Calculated properties

compound	space group	case	experiment	functional	average volume per atom [Å3/atom]
rhombohedral ordered CdS0.75Se0.25	R-3m	at a pressure of 1.5 GPa	-	DFT (PBE)	21.1
B4 MgO	-	-	MgO (Fm-3m): volume = 9.44 Å³/atom (diffraction)	rigid-ion Morse (force field)	12.1
cubic AlAg3	Pm-3m	-	-	EAM (force field)	16.9
monoclinic NbMo3N4	C2/m	-0.5% equibiaxial strain in (010)	-	PET-MAD-S 1.6 (machine-learned potential)	10.2
monoclinic YSc2GaN4	Cm	-	-	DFT (PBEsol)	11.6
hexagonal ordered GaSe0.5S0.5	P-6m2	at a pressure of 1 GPa	-	PBE+D3(BJ)	22.3
orthorhombic Fe4Ni	Fmmm	-1% equibiaxial strain in (001)	-	EAM (force field)	11.5
monoclinic ScInAlN3	Cm	Cm-ordered, unlike-pair fraction 29%	-	PET-MAD-S 1.6+D3(BJ) (machine-learned potential)	13.1
tetragonal Ba2MgGe2O7	P-421m	-	-	DFT (PBEsol)	16.3
tetragonal ordered Ta0.5Nb0.5N	P4/mmm	-	-	DFT (PBE)	10.8
hexagonal EuMn6Ga2Sn4	P6/mmm	-	-	PBE+U	17.5
orthorhombic AuP2Cl	Cmcm	at a pressure of 1.5 GPa	-	DFT (PBE)	20.8
monoclinic ScCu2InO4	P2/m	-	-	SevenNet-0 (machine-learned potential)	13.7
cubic LiBiHfTiO6	F-43m	at a pressure of 3 GPa	-	PET-OMat-S (machine-learned potential)	12.5
orthorhombic ordered Sn0.4Ge0.3Si0.3	Imm2	-	-	DFT (PBE)	27.5
monoclinic InYAlN3	P21	-	-	DFT (PBEsol)	14.1